DFT results

LiGeSbSe$_{3}$ [P3m1, trigonal] by HSE06 -> computed VBM–CBM gap 0.96 eV
antiperovskite Ni$_{3}$CdC, (111) surface, treated as non-magnetic by r2SCAN -> surface energy per unit area 1.80 J/m^2
CdZn$_{2}$S$_{3}$ (cadmium zinc sulfide) [Cc, monoclinic], V$_{\mathrm{Cd}}^{0}$ center, Cd-rich by r2SCAN -> defect formation energy 4.23 eV
Pd8Ge [I4/mmm] by r2SCAN -> E$_{form}$ -0.17 eV atom⁻¹
strontium orthostannate (Sr$_{2}$SnO$_{4}$) [Cmce, orthorhombic], Ag$_{\mathrm{i}}$ center by r²SCAN, against HSE06's band edges -> donor level below the CBM 0.36 eV, acceptor transition level relative to the valence band maximum 4.25 eV, distance of the deepest charge transition level from the closer band edge 1.10 eV
Mg-Ag-Sn compound Mg$_{2}$Ag$_{5}$Sn [Pbam, orthorhombic], (201) surface by r2SCAN -> surface energy per unit area 0.75 J/m^2
In3AsSe6 [Cm] by HSE06+D3 -> computed VBM–CBM gap 0.75 eV
Ti-Mn-Al compound Ti$_{2}$Mn$_{4}$Al$_{3}$ [P-3m1, trigonal] by r2SCAN -> maximum atomic magnetic moment μ$_{max}$ 3.11 μ_B, net magnetization 0.00 T, spin polarization ratio at the Fermi energy (absolute value) 0.00 %
La2MnSb4 [P-4m2] by r2SCAN -> E$_{form}$ -0.92 eV atom⁻¹
Sn2Te5 [C2/m] by evGW0 -> computed VBM–CBM gap 0.51 eV
Ba-Au-Zn compound Ba$_{2}$AuZn$_{3}$ [Fmmm, orthorhombic] by r2SCAN -> volume per atom 28.0 Å^3/atom
ZnBeTe$_{2}$ (zinc beryllium telluride) [P-4m2, tetragonal], V$_{\mathrm{Te}}^{0}$ center by r²SCAN+rVV10 -> change in net spin moment caused by a single vacancy 0.00 μ_B
Hf36CuSn18P17 [P-3m1] by PBEsol -> calculated density 10.56 g/cm³, energy above the lowest-energy combination of other phases 66 meV per atom, total DOS at the Fermi energy 0.58 per eV per atom
Hf$_{2}$SnN MAX phase, (10-10) surface by PBEsol -> surface energy per unit area 1.43 J/m^2
Au(TeO3)Cl [P-1] by r²SCAN+rVV10 -> E$_{form}$ -0.70 eV atom⁻¹
Cs$_{2}$SnP$_{2}$ (cesium tin phosphide) [Ibam, orthorhombic] by r²SCAN+rVV10 -> magnetization M 0.00 Bohr magnetons per atom
β-CsCoO$_{2}$ by r²SCAN+U -> maximum atomic magnetic moment μ$_{max}$ 2.70 μ_B, net magnetization 0.00 T, lowest energy among non-FM spin configurations, referenced to FM -208 meV per magnetic atom [expt.: ordered moment = 2.628 μB (for Co, 300 K, neutron powder diffraction)]
Zr$_{5}$Ge$_{4}$ (zirconium germanide) [P4$_{1}$2$_{1}$2, tetragonal] by r2SCAN -> bulk modulus 132 GPa
Ca$_{3}$Ta$_{2}$O$_{8}$ (calcium tantalum oxide) [I4$_{1}$/a, tetragonal], H$_{\mathrm{i}}$ center by r²SCAN, against HSE06's band edges -> donor level below the CBM 1.71 eV, distance of the deepest charge transition level from the closer band edge 1.71 eV, acceptor transition level relative to the valence band maximum 4.12 eV, defect formation energy of the +1 hydrogen interstitial at the valence band edge with respect to gaseous H$_{2}$ -2.51 eV
La$_{5}$As$_{4}$Te [Immm, orthorhombic], (105) surface by r²SCAN+rVV10 -> workfunction 3.15 eV
CuGeAsTe [Pca2$_{1}$, orthorhombic] by HSE06 -> computed minimum direct band gap 0.35 eV, computed E$_{g}$ (with SOC) 0.21 eV
ScNb$_{3}$(PO$_{4}$)$_{6}$ [R3, rhombohedral] by HSE06 -> computed VBM–CBM gap 4.62 eV
NiAs-type scandium monotelluride [P6$_{3}$/mmc, hexagonal], (20-21) surface by PBEsol -> workfunction 3.22 eV
MgRh6SiP3 [P-6m2] by r²SCAN+rVV10 -> bulk modulus 228 GPa
BaY$_{2}$PtO$_{5}$ (barium yttrium platinum oxide) [P4/mbm, tetragonal], ion: Cu, by: interstitial, directions: 1 by a search for hops corrected in HSE06 (with a learned potential, which alone relaxed some or all structures) (remark: here with no correction for the supercell's size) -> HSE06 migration barrier of interstitial Cu along the lowest-energy path 0.461 eV
CsNbSBr$_{4}$ [C2, monoclinic] by HSE06+D3 -> magnetization M 0.00 Bohr magnetons per atom
Ca$_{4}$DyO(BO$_{3}$)$_{3}$ [Cm, monoclinic] by r²SCAN+rVV10 -> E$_{form}$ -3.29 eV atom⁻¹
AgIn2SbTe2 [Cm] by HSE06 -> computed minimum direct band gap 0.64 eV, computed E$_{g}$ (with SOC) 0.45 eV
W-Mo compound WMo [Cmmm, orthorhombic] by r2SCAN -> calculated density 14.73 g/cm³, energy above the lowest-energy combination of other phases 6 meV per atom, atomisation energy per atom 6.80 eV atom⁻¹, total DOS at the Fermi energy 0.46 per eV per atom
Hf$_{4}$N (hafnium nitride) [Pm-3m, cubic] by r2SCAN -> bulk modulus 153 GPa
Ca-Hg compound Ca$_{2}$Hg$_{7}$ [P-3m1, trigonal], (0001) surface by r2SCAN -> adsorption energy of the undissociated H$_{2}$O molecule with the r²SCAN meta-GGA -0.25 eV
Sc$_{5}$Ge$_{2}$ (scandium germanide) [C2/c, monoclinic] by r²SCAN+rVV10 -> bulk modulus 77 GPa